Calculated properties

Task: estimate the DFT (LDA) result for zinc-blende AlP.
Answer: density 2.387 g/cm³, mean distance to the nearest neighbour 2.357 Å, lattice constant a 5.443 Å and mean distance from the Al site to its 4 nearest neighbours 2.357 Å
Experiment gives it a density of 2.424 g/cm³ (zincblende, calculated from crystal structure) and a = 5.45 Å (300 K).

Task: estimate the DFT-PBEsol result for Ti6IrAg (space group Pm-3, #200).
Answer: formation energy -0.30 eV/atom

Q: What does revPBE give for CoPtCu2 (space group Pmmm, #47)?
A: The density of states within about 0.2 eV of the Fermi level is 1.061 states/eV per atom, the mean Fermi velocity is 2.632 10⁵ m/s, the spin polarisation near the Fermi level is -72.16 % and the largest spin moment on one atom is 1.832 μB.

Q: What does Stillinger-Weber (force field) give for zinc-blende ZnTe (biaxially strained by +2.4% in the (001) plane) (remark: without LO-TO splitting)?
A: The highest zone-center phonon frequency is 277 cm-1.
Experiment gives unstrained ZnTe (F-43m) a highest zone-centre phonon of 176.8 cm⁻¹ (inelastic neutron scattering at room temperature).